{"compound": "SnGe", "space_group": "P-6m2, No. 187", "method": "DFT (LDA)", "mean atomic volume [Å³/atom]": 27.6}
{"compound": "SnSiGe2O8", "space_group": "C2", "method": "DFT-PBEsol", "mean atomic volume [Å³/atom]": 15.3}
{"compound": "B4PN3", "space_group": "Cm, No. 8", "method": "DFT (LDA)", "mean atomic volume [Å³/atom]": 7.1}
{"compound": "Cu3PAs", "space_group": "Pmm2, No. 25", "method": "DFT-PBEsol", "mean atomic volume [Å³/atom]": 15.8}
{"compound": "Pt3Li3ZnSn", "space_group": "Pmm2, No. 25", "method": "PET-OMat-S (machine-learned potential)", "mean atomic volume [Å³/atom]": 15.3}
{"compound": "Na4B2O5", "space_group": "C2/c, No. 15", "method": "DFT-PBE", "mean atomic volume [Å³/atom]": 11.8, "lab value": "volume 11.42 Å³/atom (diffraction)"}
{"compound": "LiPd2AsO4", "space_group": "P4/nmm", "method": "SevenNet-0 (machine-learned potential)", "mean atomic volume [Å³/atom]": 13.0}
{"compound": "HfZrSi2SeS", "space_group": "P4mm, No. 99", "method": "DFT-PBE", "mean atomic volume [Å³/atom]": 18.0}
{"compound": "Cd3HgTe4", "space_group": "P-43m, No. 215", "method": "PBE+D3(BJ)", "mean atomic volume [Å³/atom]": 34.2}
{"compound": "Al6CoNi2", "space_group": "P-31m, No. 162", "method": "PET-OMat-S (machine-learned potential)", "mean atomic volume [Å³/atom]": 13.7}
{"compound": "MoAlGe", "space_group": "P3212, No. 153", "method": "DFT-r2SCAN", "mean atomic volume [Å³/atom]": 14.9}
{"compound": "Mg3CdH5F3", "space_group": "Amm2, No. 38", "method": "SevenNet-0 (machine-learned potential)", "mean atomic volume [Å³/atom]": 12.0}
{"compound": "SnSiO4", "space_group": "Cmmm", "method": "DFT-r2SCAN", "mean atomic volume [Å³/atom]": 9.9}
{"compound": "GeS", "space_group": "R3m", "method": "rVV10", "mean atomic volume [Å³/atom]": 21.9, "lab value": "GeS (Pnma): volume 20.48 Å³/atom (diffraction)"}
{"compound": "AgCuIn4", "space_group": "I422, No. 97", "method": "PET-MAD-S 1.6 (machine-learned potential)", "mean atomic volume [Å³/atom]": 21.0}
{"compound": "zinc-blende InAs", "space_group": "F-43m", "method": "PBE+D3(BJ)", "mean atomic volume [Å³/atom]": 28.8, "lab value": "volume 27.79 Å³/atom (diffraction)"}
{"compound": "Pd (palladium)", "space_group": "Fm-3m, No. 225", "method": "EAM (force field)", "mean atomic volume [Å³/atom]": 14.7, "lab value": "volume 14.71 Å³/atom (diffraction)"}
{"compound": "Sc2CS", "space_group": "P3m1, No. 156", "method": "DFT-PBEsol", "mean atomic volume [Å³/atom]": 19.4}
{"compound": "Hf2GeSiO8", "space_group": "I-4, No. 82", "method": "MACE-MPA-0 (machine-learned potential)", "mean atomic volume [Å³/atom]": 10.3}
{"compound": "Mg3ZnF8", "space_group": "Immm", "method": "DFT-PBEsol", "mean atomic volume [Å³/atom]": 11.1}
{"compound": "Ni2GeSi", "space_group": "Pmm2, No. 25", "method": "PET-OMat-S (machine-learned potential)", "mean atomic volume [Å³/atom]": 12.4}
{"compound": "Sn3Ge", "space_group": "P-4m2, No. 115", "method": "DFT (LDA)", "mean atomic volume [Å³/atom]": 30.1}
{"compound": "CaCu5-type LaNi5", "space_group": "P6/mmm", "method": "SevenNet-l3i5 (machine-learned potential)", "mean atomic volume [Å³/atom]": 14.2, "lab value": "volume 14.42 Å³/atom (diffraction)"}
{"compound": "Hg2PI", "space_group": "R3m, No. 160", "method": "vdW-DF-cx", "mean atomic volume [Å³/atom]": 31.4}